Crystal; Space group; System; observed; Method; Remark; Atomic volume [Å3/atom]
strontium zirconium niobium oxide Sr2ZrNbO6; Fm-3m; -; -; vdW-DF3-opt2; -; 13.7
strontium sulfide SrS3; P-421m; -; -; AM05; -; 21.6
intermetallic BaMgIn3; I-4m2; uniaxial strain ε = +1.5% along [100]; -; PBEsol; -; 28.5
tantalum tungsten molybdenum nitride TaW4MoN6; P3m1; -; -; PBEsol; -; 11.7
cadmium mercury tin sulfide CdHgSn2S4; I-42m; -; -; r²SCAN; -; 29.7
gold manganese telluride Au4MnTe4; I-42m; -; -; PBEsol; -; 26.5
intermetallic RuCu3Al3; R3m; uniaxial strain ε = +2% along [11-20]; -; PBEsol; -; 13.3
Co2PdPtNi5; P1; -; -; PBEsol; doubtful: it relaxed to a cell whose proportions differ from the given one's by over 8%; 11.5
ordered GeS0.5Te0.5; R3m; (0001)-plane biaxial strain: +0.75%; -; optB88-vdW; -; 25.8
cesium hydride CsH; Pm-3m; -; CsH (Fm-3m): volume 32.40 Å³/atom (diffraction); r²SCAN; -; 27.8
Cd3SeTe2; I4/mmm; at 3 GPa; -; r²SCAN; -; 25.4
Zr4NbGa3; I4/mmm; -; -; PBEsol; -; 18.6